compound; space group; case; functional; remark; result; experiment
Rb2Be2BrCl5; Cm; -; HSE; doubtful: it includes the strain energy of another functional's geometry; mixing energy relative to RbBeCl3 and RbBeBr3 in the Cmc21 structure 4.053 meV per atom; -
MnFeSn2; Fm-3m; -; HSE; without LO-TO splitting; highest phonon wavenumber at q = 0 (without LO–TO splitting) 137 cm⁻¹; -
silver orthophosphate (Ag3PO4); R3c; -; GGA-PBEsol; -; atomic volume 13.5 Å3/atom; Ag3PO4 (P-43n): volume 13.68 Å³/atom (diffraction)
NiZnAs; F-43m; -; GGA-PBEsol; -; room-temperature resistivity 13.1 μΩ-cm; -
MgScCuSn; F-43m; -; SOGGA11; without LO-TO splitting; highest phonon wavenumber at q = 0 (without LO–TO splitting) 199 cm⁻¹; -
V2Ni2PtPd; Pmm2; -1.5% biaxial strain in (100), no Poisson relaxation; r²SCAN; -; "D(E) averaged from about 0.2 eV below to about 0.2 eV above E_F 0.782 states/eV per atom; strain energy 10.13 meV per atom; direction-averaged in-plane stress σ_ip (positive for tension) -8.899 GPa"; -
V5Al; Cmmm; at 15 GPa; r²SCAN; -; lowest zone-center optical phonon frequency (negative if imaginary) 162.5 cm⁻¹; -
C15 TaV2; Fd-3m; +1.6% biaxial strain in (111), no Poisson relaxation; r²SCAN; without LO-TO splitting; highest phonon wavenumber at q = 0 (without LO–TO splitting) 337 cm⁻¹; -
Sn3SiGe4; Cm; uniaxial strain ∥ [001]: +1.5%; r2SCAN+SOC; -; D(E) averaged from about 0.2 eV below to about 0.2 eV above E_F 0.070 states/eV per atom; -
Pb4SeS3; Pm-3m; -; GGA-PBEsol; -; "ρ 7.869 g cm⁻³; average nearest-neighbor distance 2.981 Å; length of lattice vector a 5.961 Å; mean bond length at the Se site for 6-fold coordination 2.981 Å; mean bond length at the S site for 6-fold coordination 2.981 Å"; -
Li2YScSeS3; Pm; -; r²SCAN; doubtful; electron effective mass 0.56 mₑ; -
zirconium molybdate (ZrMo2O8); C2/c; uniaxial strain ∥ [100]: +1%; r²SCAN; -; atomic volume 13.1 Å3/atom; unstrained ZrMo2O8 (C2/c): volume 13.00 Å³/atom (diffraction)
AgCd2BO4; I-42m; -; r²SCAN; -; atomic volume 12.5 Å3/atom; -
Mg2SiGeSb4; I-4; -; r²SCAN; -; lowest zone-center optical phonon frequency (negative if imaginary) 52.34 cm⁻¹; -
VCu2; P6/mmm; -; LDA; -; "D(E) averaged from about 0.2 eV below to about 0.2 eV above E_F 0.377 states/eV per atom; Fermi velocity averaged over the Fermi surface 3.864 10⁵ m/s"; -
MgCaO2; R-3m; ε_biax = -0.8% in the (0001) plane; r2SCANh; -; computed bandgap 5.90 eV; -
Ga4SiGeS2; I-4; -; HSE; -; "max. Γ phonon freq. (computed cell) 398.6 cm⁻¹; mixing energy relative to Ga2GeS and Ga2SiS in the I-42d structure 0.364 meV per atom"; -
Pd2Si; R-3m; -; optB86b-vdW; -; ΔE_f -0.58 eV atom⁻¹; Pd2Si (P-62m): formation enthalpy -240 kJ/mol (298 K)
LiSi2P3; Imm2; -; r²SCAN; -; computed bandgap 0.36 eV; -
HfTiHg; P4/nmm; -; vdW-DF-cx; doubtful: it includes the strain energy of another functional's geometry; ΔE_f -0.19 eV atom⁻¹; -
LiH3O2; C2/m; -; HSE06+BSE; -; "lowest direct exciton binding energy 1.391 eV; lowest bright exciton energy 5.674 eV; RI at 589 nm (incl. excitons) 1.620"; refractive index 1.46 (monoclinic, at 589 nm, least principal value, 298 K)
KIrS2; P6_3/mmc; -; GGA-PBEsol; without LO-TO splitting; highest phonon wavenumber at q = 0 (without LO–TO splitting) 349 cm⁻¹; -
Pt5Cd; Cmmm; -; GGA-PBEsol; -; computed bandgap 0.00 eV; -
RhAgCu2; Pmm2; -; LDA; -; ΔE_f 0.19 eV atom⁻¹; -
chalcopyrite zinc silicon nitride; -; -; PET-MAD-S 1.6+D3(BJ) (machine-learned potential); -; ΔE_f -1.05 eV atom⁻¹; -
AgCuIn2Se4; I-4; +1.5% shear, axes [001] and [100]; GGA-PBEsol; -; lowest zone-center optical phonon frequency (negative if imaginary) 39.59 cm⁻¹; -
Ga2PSb; R3m; ε_biax = +2.4% in the (0001) plane; r²SCAN; -; atomic volume 25.3 Å3/atom; -
HfCuGaAl; Pmmm; -; PET-MAD-S 1.6 (machine-learned potential); -; ΔE_f -0.39 eV atom⁻¹; -
Bi4Sb2S3; P-3m1; ε_biax = +1.5% in the (0001) plane; HSE06+D3; -; computed bandgap 0.73 eV; -
Zr3MoCu2; P4/mmm; -; r²SCAN; -; ΔE_f -0.09 eV atom⁻¹; -
VCrO2; R-3m; -; r²SCAN; "not the ground state; doubtful: it relaxed to a cell whose proportions differ from the given one's by over 8%"; "D(E) averaged from about 0.2 eV below to about 0.2 eV above E_F 0.416 states/eV per atom; Fermi velocity averaged over the Fermi surface 2.535 10⁵ m/s; DOS spin polarization near E_F 34.03 %; maximum spin magnetic moment on a single atom 3.057 μ_B"; -
Mg4Bi2O; I4/mmm; -; LDA; -; lowest zone-center optical phonon frequency (negative if imaginary) 62.03 cm⁻¹; -